DFT results

sulvanite-type copper vanadium telluride (space group P-43m) | RS-DDH | calculated band gap E_g 1.17 eV
MgNiCuZn (space group F-43m) | LDA (remark: without LO-TO splitting) | highest phonon wavenumber at q = 0 (without LO–TO splitting) 343 cm⁻¹
InO4W (space group P21/c), -1.2% uniaxial strain parallel to [100] | r2SCAN | density of states within about 0.4 eV of the Fermi energy 0.399 states/eV per atom | strain energy 0.800 meV/atom | axial stress under uniaxial loading (tensile positive) -1.730 GPa
AlGaS2Te (space group Cc) | r2SCAN+D4 (remark: doubtful) | harmonic average of the effective mass of holes over crystal directions 1.728 m0
lithium niobate-type magnesium titanate, under uniaxial strain of +2% in the [11-20] direction, other dimensions fixed | r2SCAN | frequency of the lowest Γ-point optical mode (negative values denote imaginary frequencies) 241.5 cm⁻¹ | mean high-frequency relative permittivity 4.676 | mean long-wavelength refractive index 2.163 [lab value: unstrained MgTiO3 (geikielite (hexagonal), R-3): refractive index 2.19 (mean index)]
CdZn3Te4 (space group P-4m2), -1.6% biaxial strain in the (001) plane | LDA | average volume per atom 28.9 Å³/atom
Co2LaMgP2 (space group P-3m1) | HSE06 | average volume per atom 15.4 Å³/atom
AlAs3BGa (space group C2221) | LDA | harmonic average of the effective mass of holes over crystal directions 0.218 m0
HfSe2Te2Ti (space group P3m1) | r2SCAN | density of states within about 0.2 eV of the Fermi energy 0.268 states/eV per atom
Ba4GeP (space group P4/mmm) | mBEEF | density of states within about 0.4 eV of the Fermi energy 0.502 states/eV per atom
Ga4Mg (space group I4/m) | MACE-MPA-0 (machine-learned potential) | elastic stiffness c44 12.82 GPa | isotropic Poisson ratio (VRH) 0.414 | polycrystalline longitudinal sound velocity 3.238 km/s | polycrystalline shear wave velocity 1.237 km/s | Debye temperature Θ_D from the average sound velocity 157.1 K
SSb2SeTe2 (space group P-1) | PBEsol | average distance from S to its 3 nearest neighbors 2.672 Å
AgBr6Cu (space group R-3) | r2SCAN | frequency of the lowest Γ-point optical mode (negative values denote imaginary frequencies) 25.14 cm⁻¹
AsBGa3P3 (space group Amm2), at the lattice parameters of Ga3BP3Sb | PBEsol | calculated band gap E_g 0.70 eV
Al3BN2P2 (space group Pm) | revM06 | calculated band gap E_g 2.22 eV
Ga2InRh (space group I-4m2) | vdW-DF2 | average volume per atom 20.0 Å³/atom
CsNaHgS2 (space group I-4m2) | vdW-DF-C09 | Debye temperature Θ_D from the average sound velocity 199.7 K
δ-Al3Ni2, sheared by +0.75% between the [0001] and [11-20] axes | HSE06 | calculated band gap E_g 0.00 eV
As2Ga5P3 (space group C2) | HSE06 | calculated lowest direct band-gap energy E_dir 2.222 eV [lab value: GaP0.6As0.4 (alloy, F-43m): smallest direct gap 2.16 eV (polycrystal, 1e+17 carriers per cm³, 300 K, electroreflectance)]
Ca4F4SeTe (space group Cmmm), +1% (001) biaxial strain | r2SCAN (remark: without LO-TO splitting) | highest phonon wavenumber at q = 0 (without LO–TO splitting) 375 cm⁻¹
BCu2GaSeTe3 (space group P1) | HSE06 | frequency of the highest optical mode at Γ in the computed cell 533.8 cm⁻¹ | enthalpy of mixing ΔH_mix from the I-4 end members Cu2GaBSe4 and Cu2GaBTe4 13.49 meV/atom
Al4GeO8 (space group C2/m) | SevenNet-l3i5 (machine-learned potential) | bulk modulus B_0 168 GPa
Ba6Ca3MgSr2 (space group Imm2), -0.75% uniaxial strain parallel to [100] | PET-MAD-S 1.6 (machine-learned potential) | average volume per atom 52.3 Å³/atom
BaSrZn (space group P4/mmm) | r2SCAN | enthalpy of formation -0.13 eV per atom
CGa3GeN3 (space group Pm), at the lattice parameters of Ga3SiCN3 | mBEEF | calculated band gap E_g 2.63 eV
Bi2MgSn2 (space group Cmc21) | LDA (remark: doubtful) | density of states within about 0.4 eV of the Fermi energy 0.436 states/eV per atom
Cs2H9Mg3Rb (space group R-3m) | PBEsol | elastic stiffness c33 72.95 GPa | elastic stiffness c44 17.02 GPa | frequency of the highest optical mode at Γ in the computed cell 1277 cm⁻¹ | enthalpy of mixing ΔH_mix from the R-3m end members CsMgH3 and RbMgH3 -0.327 meV/atom | isotropic Poisson ratio (VRH) 0.190 | polycrystalline longitudinal sound velocity 4.117 km/s
NbP2Ta (space group Pmm2) | HSE12s | density of states within about 0.2 eV of the Fermi energy 0.071 states/eV per atom | Hill shear modulus 130.4 GPa | Hill Young's modulus E_H 326.8 GPa | isotropic Poisson ratio (VRH) 0.253 | polycrystalline longitudinal sound velocity 6.638 km/s | polycrystalline shear wave velocity 3.816 km/s
PbSbO2I (space group I4mm) | evGW0@r2SCAN | calculated band gap E_g 2.28 eV [lab value: PbSbO2I (alloy, I4/mmm): band gap 2.48 eV (UV/Vis diffuse reflectance)]
BaNa2S4Si (space group I-42m) | mBEEF | electron effective mass m* 0.51 m0
Ag2CdSnBr6 (space group R3), on the lattice of Na2CdSnBr6 | PBEsol | calculated band gap E_g 1.90 eV
CaO6SnTe (space group P312) | PBEsol | average volume per atom 13.4 Å³/atom